DFT results

## SiP2 (space group Cmm2)
r²SCAN+rVV10 results
E_f: -0.04 eV per atom

## I3Lu (space group No. 148)
r²SCAN+D4 results
volume: 41.8 Å³ per atom

## CoLuSi (space group No. 62)
r²SCAN results
E_f: -0.71 eV per atom

## LiFeCl3 (space group P63/mmc)
GGA-PBE results
volume: 31.1 Å³ per atom

## Ga8NiSc2 (space group No. 123)
r²SCAN results
mass density: 6.56 g cm⁻³
E_hull (compound itself excluded from the hull): -4 meV per atom
cohesive energy per atom: 3.71 eV per atom
DOS(EF): 0.29 per eV per atom

## PmNiO3 (space group Pnma)
r²SCAN+U results
E_f: -2.46 eV per atom

## Ti3Zn2B5 (space group Cmcm)
GGA-PBE results
shear modulus: 120 GPa
tensile modulus: 290 GPa

## GeSnTe2 (space group No. 166)
r²SCAN+rVV10 results
E_f: -0.14 eV per atom

## Cl4Li2Mn (space group No. 74)
r²SCANh results
band gap calculated with the r2SCANh hybrid functional: 4.62 eV
offset of the lowest direct bandgap above the fundamental bandgap with the r2SCANh hybrid functional: 0.08 eV

## PbSb2O6 (space group P-31m)
GGA-PBE results
bulk modulus: 92 GPa

## LaRb2S2 (space group No. 166)
r²SCAN+rVV10 results
volume: 38.7 Å³ per atom

## MoP4 (space group No. 12)
r²SCAN results
net magnetization: 0.00 μB per atom

## CsP2Pd2 (space group No. 12)
r²SCAN+rVV10 results
E_f: -0.59 eV per atom

## V2O5 (space group I213)
HSE06 results
computed minimum vertical gap between the valence and conduction bands: 4.38 eV
observed: V2O5 (Pmmn): smallest direct gap 2.3 eV (powder, diffuse reflectance)

## Gd8O5N4H2 (space group R3m)
r²SCAN results
volume: 14.4 Å³ per atom

## F2O4PbTh2 (space group No. 164)
HSE06 results
computed energy band gap: 5.02 eV

## Ca3Sn2Sr (space group No. 224)
r²SCAN results
net magnetization: 0.00 μB per atom

## AlF4K (space group No. 123)
r²SCAN results
mass density: 2.92 g cm⁻³
E_hull (compound itself excluded from the hull): 15 meV per atom
cohesive energy per atom: 4.96 eV per atom

## CrO6RuSr2 (space group No. 148)
PBE+U results
net magnetization: 0.00 μB per atom

## LiRhSnTi (space group No. 216)
r²SCAN results
net magnetization: 0.00 μB per atom

## Hf3N8P2Zn (space group No. 166)
r²SCAN results
E_f: -0.93 eV per atom

## B2 AgLu
r²SCAN results
volume: 22.1 Å³ per atom

## F6PbTh (space group No. 7)
r²SCAN+rVV10 results
computed energy band gap: 5.76 eV

## Ge2Ru2Sr (space group No. 129)
r²SCAN results
volume: 18.8 Å³ per atom